- MoCs2I3Br3 [P-3m1], -1% biaxial strain in the (0001) plane: HSEsol largest spin moment on one atom 1.813 μB
- GaCr2N [R3m]: HSE06 largest spin moment on one atom 2.818 μB [expt.: GaCr2N (P63/mmc): ordered moment 1.56 μB (for Cr, 6 K, neutron powder diffraction)]
- wolframite-type nickel molybdate, -3% biaxial strain in the (001) plane, other dimensions held: r2SCAN largest spin moment on one atom 1.593 μB, energy relative to the unstrained cell 25.37 meV/atom, mean in-plane stress, positive in tension -13.30 GPa [expt.: unstrained NiMoO4 (C2/m): ordered moment 1.62 μB (for Ni, 1.5 K, neutron powder diffraction)]
- oxygen (O) [P4_2/mnm]: SOGGA largest spin moment on one atom 0.805 μB, median energy of the optical transitions 13.91 eV
- LaCr2AlO6 [R3]: r2SCAN+rVV10 (remark: not the ground state) largest spin moment on one atom 2.543 μB
- PdCo2SiO4 [Fmm2], +3% biaxial strain in the (001) plane: r2SCAN+rVV10 largest spin moment on one atom 2.551 μB
- copper niobate (CuNb2O6) [P4_2/mnm]: r2SCAN largest spin moment on one atom 0.701 μB
- VMoS4 [R3m]: LDA (remark: doubtful: the smearing may have much effect on the result) largest spin moment on one atom 0.000 μB
- HfCrF6 [I4/mmm]: CAM-B3LYP largest spin moment on one atom 3.738 μB
- BiRuPb2O6 [Fm-3m], on the lattice of Ba2RuBiO6: r2SCAN largest spin moment on one atom 2.103 μB
- Cr2Na4O5 [Fddd]: r2SCAN largest spin moment on one atom 2.790 μB
- CrCdTlI6 [P312]: rSCAN largest spin moment on one atom 2.906 μB
- AuUP2 [I4/mmm]: PBEsol (remark: doubtful) largest spin moment on one atom 0.163 μB
- Tl3V2CrO6 [C2/m]: PBE+U largest spin moment on one atom 2.980 μB
- InNd2NO3 [I4mm]: PBEsol largest spin moment on one atom 2.863 μB
- H4NiO2F2 [C2/m]: PBE0-1/3 largest spin moment on one atom 1.806 μB